Simulation summary

r2SCAN meta-GGA gives praseodymium cuprate (Pr2CuO4) [I4/mmm] (remark: doubtful) a volume of 14 Å³ per atom. Measurements on it find a volume of 13.69 Å³/atom (diffraction).

DFT-LDA gives YCd2 [P6/mmm] ((11-20) plane strained biaxially by +4.5%) a density of states within about 0.2 eV of the Fermi level of 0.812 states/eV per atom and a mean Fermi velocity of 4.848 10⁵ m/s.

PET-MAD-S 1.6 (machine-learned potential) gives Pd3Ag3Sn2 [Pmm2] (-1.6% biaxial strain in the (100) plane) an energy relative to the unstrained cell of 4.537 meV/atom and a mean in-plane stress, positive in tension of -2.674 GPa.

DFT-LDA gives Fe2Pt3 [R-3m] (FM state) (remark: doubtful) a volume of 13 Å³ per atom.

PBE+D3(BJ) predicts that Sn4S3Se5 [Cm] (+1% biaxial strain in the (100) plane) (remark: doubtful) has a hole mass (harmonic mean over directions) of 0.766 m_e.

PET-OMAD-S (machine-learned potential) gives Sc4YN5 [I4/mmm] a formation energy of -2.0 eV per atom.

DFT (PBEsol) gives ordered In0.6Ga0.4Sb0.8As0.2 [Imm2] a density of 5.625 g/cm³, a mean distance to the nearest neighbour of 2.682 Å, a lattice constant a of 4.433 Å, a lattice constant b of 4.444 Å, a lattice constant c of 31.34 Å and a mean distance from the Sb site to its 4 nearest neighbours of 2.745 Å.

PET-OMat-S (machine-learned potential) gives SbSe3 [P4/mmm] (remark: without LO-TO splitting) a highest zone-center phonon of 108 cm⁻¹.

rigid-ion Morse (force field) predicts that GeSi2O6 [C222] (+1.6% uniaxial strain along [001]) has an energy relative to the unstrained cell of 1.054 meV/atom and a uniaxial stress, positive in tension of 1.456 GPa.

DFT-LDA gives a two-dimensional (2D) nanosheet of AuHO2 (-1.5% uniaxial strain along the shortest lattice vector) (remark: doubtful) an electron affinity of 4.9 eV.

DFT (PBE) gives Al5GaP6 [P31m] ((0001) plane strained biaxially by -1.6%) (remark: without LO-TO splitting) a highest zone-center phonon of 444 cm⁻¹.

DFT (PBEsol) predicts that NbCrC [P3m1] (cell parameters taken from NbVC) has a theoretical band gap of 0.0 eV.

DFT-LDA predicts that La3Tl [Pm-3m] ((001) plane strained biaxially by +2.4%) has a density of states within about 0.2 eV of the Fermi level of 1.429 states/eV per atom and a mean Fermi velocity of 2.589 10⁵ m/s.

r2SCAN meta-GGA gives a two-dimensional (2D) nanosheet of molybdenum diselenide (MoSe2) an electron affinity of 4.0 eV.

DFT (PBE) predicts that delafossite PdCoO2 [R-3m] (+2% biaxial strain in the (0001) plane) has a theoretical band gap of 0.0 eV. Experimentally, unstrained PdCoO2 (R-3m) has a band gap of 0 eV (a metal, no gap).

PET-OMat-S+D3(BJ) (machine-learned potential) gives ordered AlSe0.625S0.375 [Pm] (remark: without LO-TO splitting) a highest zone-center phonon of 471 cm⁻¹.

AM05 gives Ga2NSb [P3m1] a theoretical band gap of 0.0 eV.

DFT (PBE) predicts that Sc5Ga2N7 [R-3m] has a formation energy of -1.3 eV per atom.

PBE+D3(BJ) gives ordered RuBr1.5I1.5 [Amm2] ((100) plane strained biaxially by +0.8%) a lattice constant a of 5.962 Å, a lattice constant b of 11.59 Å, a lattice constant c of 6.737 Å, a density of 5.867 g/cm³, a mean distance to the nearest neighbour of 2.584 Å and a shortest distance from Br to its first shell of neighbours of 2.537 Å.

r2SCAN meta-GGA predicts that GeC3O8 [C2] (remark: doubtful: it includes the strain energy of another functional's geometry) has a formation energy of -1.1 eV per atom.

PW91 gives AgGaOS [Pmm2] ((010) plane strained biaxially by -2.4%) a density of states within about 0.2 eV of the Fermi level of 0.135 states/eV per atom, an energy relative to the unstrained cell of 9.572 meV/atom and a mean in-plane stress, positive in tension of -3.596 GPa.

PW91 predicts that MnFe3N [P4/mmm] has a magnetic moment of 1.9 μB per atom.

DFT (PBE) gives ordered Ba0.5Ca0.5NbO3 [Pmmm] (cell parameters taken from BaCaTi2O6) a density of states within about 0.2 eV of the Fermi level of 0.221 states/eV per atom.

DFT (PBEsol) predicts that Sn3P4 [I-43d] (external pressure of 20 GPa) has a volume of 17 Å³ per atom.

DFT (PBEsol) predicts that ordered AlP0.75As0.25 [R3m] (+1% axial strain along [11-20] at fixed cross-section) (remark: doubtful) has an electron effective mass of 0.33 electron masses.

PET-OMat-S (machine-learned potential) predicts that zinc-blende indium bismuthide has a formation energy of 0.0 eV per atom.

mBJ predicts that CdSnSiGeO7 [P1] has an electron effective mass of 0.40 electron masses.

DFT (PBEsol) gives MgZn3O4 [P3m1] (remark: without LO-TO splitting) a highest zone-center phonon of 586 cm⁻¹.

DFT (PBEsol) gives α-magnesium sulfate (under uniaxial strain of +1.6% in the [010] direction) a longest distance from O to its first shell of neighbours of 1.507 Å and a mean transverse strain of -0.286 %.

rVV10 gives CrNbSe4 [P-6m2] (remark: doubtful; without LO-TO splitting) a highest zone-center phonon of 343 cm⁻¹.

LAK gives selenium (Se) [C2/m] (remark: doubtful: it includes the strain energy of another functional's geometry) an energy relative to the P3121 structure of 303.9 meV/atom.

r2SCAN meta-GGA gives HfMoN2 [P-6m2] ((0001) plane strained biaxially by -1%) a volume of 11 Å³ per atom.